Simulation summary

GGA-PBE run on 2H-silver indium oxide (#194) finished: atomic volume = 15.3 Å³/atom [experiment: AgInO2 (R-3m): volume 14.63 Å³/atom (diffraction)]
PET-MAD-S 1.6 (machine-learned potential) run on TaCu5 (P6322) finished: elastic stiffness constant C44 = 40.78 GPa, VRH Poisson's ratio = 0.337, longitudinal acoustic velocity (polycrystalline average) = 4.704 km s⁻¹, polycrystalline transverse sound velocity = 2.333 km s⁻¹, Debye temperature Θ_D from the average sound velocity = 334.3 K
MACE-MPA-0 (machine-learned potential) run on Y₂Si₃O₉ (#193) finished: atomic volume = 13.7 Å³/atom
GGA-PBE run on geikielite (MgTiO3) (R-3) finished: formation enthalpy = -2.95 eV atom⁻¹ [experiment: formation enthalpy -1571.8 kJ/mol, or -3.2581 eV/atom (298 K)]
MACE-MPA-0 (machine-learned potential) run on TiNb₂N₃ (#139) finished: lowest zone-centre optic mode frequency (negative when imaginary) = 48.25 cm-1
revTPSS run on B2NP (P3m1) finished: atomic volume = 8.8 Å³/atom
PBE+D3(BJ) run on TaSnSe4 (P-3m1), -1.5% biaxial strain in the (0001) plane finished: unit-cell edge length a = 3.595 angstrom, lattice parameter c = 12.25 angstrom, D_calc = 7.456 g/cm3, ⟨d_NN⟩ = 2.645 angstrom, shortest Ta–X distance (X in the first shell) = 2.622 angstrom, longest Ta–neighbour distance in the first coordination sphere = 2.622 angstrom
HSE run on Pb₃Zr₂SnO₉ (#6) finished: calculated direct gap E_g,dir = 4.037 eV
GGA-PBEsol run on Al₃NPSb (#156), uniaxial strain ∥ [112̄0]: +3% finished: atomic volume = 19.2 Å³/atom
GGA-PBE run on Pb2SnHfO6 (R3m), -3% uniaxial strain along [11-20] finished: mean transverse normal strain = 0.923 %
GGA-PBEsol run on HfSiO4 (R-3m) finished: calculated band-gap energy = 1.78 eV [experiment: HfSiO4 (amorphous): band gap 6.0 eV]
GGA-PBE run on CrMoN₂ (#164), P3̄m1 ordering, 62% unlike pairs (remark: doubtful) finished: largest on-site spin moment = 0.647 μ_B